First-principles data

With r2SCAN+D3(BJ), we obtain for ZnC2S4 in P2_1/c a volume of 18.4 Å³/atom. Calculations on MoCo2 in P6_3/mmc with PBE yield a volume of 11.9 Å³/atom. Calculations on Al2PBi in R3m with PBE yield a volume of 26.9 Å³/atom. Calculations on LiAlO2 in P41212 (+1.6% biaxial strain in the (001) plane) with PET-MAD-S 1.6+D3(BJ) (machine-learned potential) yield a volume of 10.4 Å³/atom. In experiments on unstrained LiAlO2 (P41212), the volume is 10.52 Å³/atom (diffraction). With PET-OMat-S+D3(BJ) (machine-learned potential), we obtain for GaN5O14 in I-4 a volume of 13.4 Å³/atom. Experimentally, GaN5O14 (C2) has a volume of 12.78 Å³/atom (173 K, diffraction). With PBEsol, we obtain for In4PSb3 in P-4m2 a volume of 32.2 Å³/atom. With PBEsol, we obtain for KNbO3 in Pm-3m (-2% biaxial strain in the (001) plane) a volume of 12.3 Å³/atom. Measurements on unstrained KNbO3 (P4mm) find a volume of 12.98 Å³/atom (diffraction). Calculations on Li2Sr6SbAsO12 in R-3 (+0.8% biaxial strain in the (11-20) plane) with r2SCAN yield a volume of 13.7 Å³/atom.